Computed values

According to PBEsol, a Ge dopant on a Bi site in hexagonal Ca3TiCBi2 (space group P-6m2, hexagonal) (1 out of 8) has a N(E) within ~0.4 eV of E_F of 0.712 states/eV per atom.

According to LDA, tetragonal Mn6Ga2CN (space group P4/mmm, tetragonal) has a N(E) within ~0.4 eV of E_F of 0.922 states/eV per atom, a spin polarization near the Fermi level of -18.27 % and a max. atomic spin moment m_s of 1.096 μ_B.

At the LDA level, GeIn2Te4 (space group R3m) shows a N(E) within ~0.4 eV of E_F of 0.294 states/eV per atom.

According to LDA, a neutral Ag interstitial in ScAgGe (space group P31m) (27-atom cell) has a N(E) within ~0.4 eV of E_F of 0.379 states/eV per atom.

According to PBE+D3(BJ), a Cd dopant on an In site (3-fold site) in rhombohedral In2NAs (space group R3m, rhombohedral) (doped with 25% cadmium, biaxially strained by -2% in the ordered crystal's own (0001) plane) has a N(E) within ~0.4 eV of E_F of 0.263 states/eV per atom.

According to PBEsol, Fe3Sn (space group Fm-3m) has a N(E) within ~0.4 eV of E_F of 0.886 states/eV per atom, a spin polarization near the Fermi level of -36.84 % and a max. atomic spin moment m_s of 2.555 μ_B. In experiments on Fe3Sn (P63/mmc), the ordered moment is 2.27 μB (single crystal, for Fe, 2 K, SQUID saturation magnetisation per Fe).

At the PBE level, a Si dopant on an As site in tetragonal dimanganese arsenide (1 out of 8) shows a N(E) within ~0.4 eV of E_F of 0.689 states/eV per atom, a spin polarization near the Fermi level of -22.10 %, a cell spin magnetic moment of 40.29 μ_B and a max. atomic spin moment m_s of 3.095 μ_B.

According to revPBE, a W dopant on a Nb site (site 1 of 3) in monoclinic TaNbP2 (space group Cm, monoclinic) (1 out of 9) has a N(E) within ~0.4 eV of E_F of 0.230 states/eV per atom.

According to PBEsol, Bi substituting for Ta in TaW2N3 (space group R32) (under +2% of biaxial strain in the (0001) plane, 1 in 4) has a N(E) within ~0.4 eV of E_F of 0.435 states/eV per atom.

According to vdW-DF-cx, As substituting for Si in WGeSi (space group Cmcm) (1 in 12) has a N(E) within ~0.4 eV of E_F of 0.221 states/eV per atom.

At the r²SCAN level, orthorhombic Co2MnWP2 (space group Pmn21, orthorhombic) shows a N(E) within ~0.4 eV of E_F of 0.462 states/eV per atom, a spin polarization near the Fermi level of -3.74 % and a max. atomic spin moment m_s of 3.335 μ_B.

According to PBE+D3(BJ), a neutral Se-on-Mo antisite in hexagonal TaMoSe4 (space group P-6m2, hexagonal) (supercell size: 24 atoms) has a N(E) within ~0.4 eV of E_F of 0.533 states/eV per atom.

According to SCAN, Sn2Cd2SSe3 (space group Pm) has a N(E) within ~0.4 eV of E_F of 0.103 states/eV per atom.

According to PBE, a Ge dopant on a Sb site in CuPt-ordered In2AsSb (1 out of 7) has a N(E) within ~0.4 eV of E_F of 0.153 states/eV per atom.

At the r²SCAN level, YPdAl (space group P31m) shows a N(E) within ~0.4 eV of E_F of 0.627 states/eV per atom.

According to r²SCAN+rVV10, neutral interstitial Hg in orthorhombic Mg2Hg (space group Pnma, orthorhombic) (supercell size: 24 atoms) has a N(E) within ~0.4 eV of E_F of 0.306 states/eV per atom.

According to PBEsol, a neutral W-on-Mo antisite in HfZrWMo3 (space group R3m) (24-atom cell) has a N(E) within ~0.4 eV of E_F of 0.548 states/eV per atom.

At the r²SCAN level, rhombohedral copper indium diselenide (space group R3m, rhombohedral) shows a N(E) within ~0.4 eV of E_F of 0.144 states/eV per atom.

At the LDA level, hexagonal Nb2WMo3S6Se6 (space group P-62m, hexagonal) (remark: doubtful) shows a N(E) within ~0.4 eV of E_F of 0.325 states/eV per atom.

At the r²SCAN+D3(BJ) level, a Sb dopant on a S site (site 3 of 6) in trigonal TaWS3Se (space group P3m1, trigonal) (doped with 16.7% antimony) shows a N(E) within ~0.4 eV of E_F of 0.284 states/eV per atom.

According to PBEsol, N substituting for O (site 4 of 4) in Ru3IrO8 (space group P2/m) (12.5% N) has a N(E) within ~0.4 eV of E_F of 0.597 states/eV per atom.

According to PBE, an O dopant on a N site (next to 2 Nb and 4 Zr) in orthorhombic ZrNbN2 (space group Pmma, orthorhombic) (doped with 12.5% oxygen) has a N(E) within ~0.4 eV of E_F of 0.362 states/eV per atom.

According to PBEsol, Zn substituting for Ga in GaAlNAs (space group P3m1) (25% Zn) has a N(E) within ~0.4 eV of E_F of 0.137 states/eV per atom.

At the PBEsol level, a neutral vacancy on the Co sublattice (next to 2 Co, 2 Pt and 6 Si) in monoclinic Co2PtPdSi4 (space group Pm, monoclinic) (supercell size: 32 atoms) shows a N(E) within ~0.4 eV of E_F of 0.317 states/eV per atom.